Computed values

When CaLiAs (P-62m, No. 189) is calculated with PET-OMAD-S (machine-learned potential), the bulk modulus B is 46 GPa. We ran DFT (PBE) on MnPtAs (F-43m) and found that its bulk modulus B is 121 GPa. When inverse Heusler Mn2CoSi (F-43m) is calculated with PET-OMat-S (machine-learned potential), the bulk modulus B is 211 GPa. In experiments on SnTiO3 (R-3), the bulk modulus is 23 GPa (synchrotron powder diffraction in a diamond anvil cell to 19 GPa). We ran PBE+U on SnTiO3 (Pm-3m, No. 221) (constrained to the SnZrO3 lattice) and found that its bulk modulus B is 82 GPa. We ran PET-OMat-S (machine-learned potential) on VSi4C5 (R3m) and found that its bulk modulus B is 203 GPa. When Hg6S5Te (P3m1, No. 156) is calculated with Stillinger-Weber (force field), the bulk modulus B is 63 GPa. When ordered Cd0.75Hg0.25Se0.75Te0.25 (P3m1, No. 156) is calculated with DFT (PBEsol), the bulk modulus B is 49 GPa. When CoCu2Ni (Cmmm, No. 65) is calculated with EAM (force field), the bulk modulus B is 146 GPa. When ordered Mg0.5Zn0.5O (P-4m2, No. 115) is calculated with PET-OMAD-S (machine-learned potential), the bulk modulus B is 129 GPa. When Na2Zr3Cl8 (R3m, No. 160) is calculated with PET-MAD-S 1.6 (machine-learned potential), the bulk modulus B is 33 GPa. When AuCu3Ge4 (P2/m, No. 10) is calculated with PET-OMAD-S (machine-learned potential), the bulk modulus B is 106 GPa. We ran PET-OMat-S (machine-learned potential) on L12 ScPt3 (Pm-3m) and found that its bulk modulus B is 195 GPa. When ordered Ga0.6Al0.4Sb0.4As0.6 (R3m, No. 160) is calculated with MACE-MPA-0 (machine-learned potential), the bulk modulus B is 55 GPa. We ran rigid-ion Morse (force field) on ordered Sn0.5Ge0.5O2 (P-421m, No. 113) and found that its bulk modulus B is 244 GPa. We ran EAM (force field) on Co2CuAl (P3m1, No. 156) and found that its bulk modulus B is 90 GPa. We ran PET-OMAD-S (machine-learned potential) on TaSiC2 (R3m) and found that its bulk modulus B is 205 GPa. When CoAl5 (P2/m, No. 10) is calculated with PET-OMat-S (machine-learned potential), the bulk modulus B is 100 GPa. We ran MACE-MPA-0 (machine-learned potential) on ordered Mg0.25Cd0.5Zn0.25O (P3m1, No. 156) and found that its bulk modulus B is 99 GPa. In experiments on SiC (P63mc), the bulk modulus is 222 GPa (6H, ceramic, representative of fully dense polycrystal). We ran MEAM (force field) on 6H-SiC (P63mc, No. 186) (P63mc starting geometry) and found that its bulk modulus B is 230 GPa. We ran DFT (PBEsol) on ordered Cs0.5Na0.5O4I (R-3m, No. 166) and found that its bulk modulus B is 14 GPa. We ran Stillinger-Weber (force field) on ordered Zn0.5Hg0.5S0.5Te0.5 (P3m1, No. 156) and found that its bulk modulus B is 65 GPa. As measured, GaN (P63mc) at ambient pressure has a bulk modulus of 200 GPa (recommended rounded value). We ran DFT (PBEsol) on cubic GaN (external pressure of 10 GPa) and found that its bulk modulus B is 230 GPa. We ran DFT (PBE) on ordered Sc0.5Ga0.5N (P4/mmm, No. 123) (constrained to the ScAlN2 lattice) and found that its bulk modulus B is 247 GPa. When InGa2Sb3 (P63mc) is calculated with PET-OMat-S (machine-learned potential), the bulk modulus B is 40 GPa. We ran PET-OMat-S (machine-learned potential) on TaNbC2 (P-6m2) and found that its bulk modulus B is 270 GPa. When Zr3Si3N8 (P-6, No. 174) is calculated with MACE-MPA-0 (machine-learned potential), the bulk modulus B is 101 GPa. We ran PET-OMat-S (machine-learned potential) on PdNi3GeSi (Pmma, No. 51) and found that its bulk modulus B is 173 GPa. In experiments on CoTi (Pm-3m), the bulk modulus is 154 GPa. We ran MACE-MPA-0 (machine-learned potential) on CsCl-type CoTi and found that its bulk modulus B is 163 GPa. We ran PBEsol+D3(BJ) on ordered ZnSe0.25S0.75 (P-43m, No. 215) and found that its bulk modulus B is 81 GPa. When zinc-blende SiGe (F-43m) is calculated with DFT (PBE), the bulk modulus B is 75 GPa. When VCrN2 (Pmm2, No. 25) is calculated with PET-OMat-S (machine-learned potential), the bulk modulus B is 381 GPa. When Cu2CdSnO4 (P-3m1, No. 164) is calculated with MACE-MPA-0 (machine-learned potential), the bulk modulus B is 99 GPa.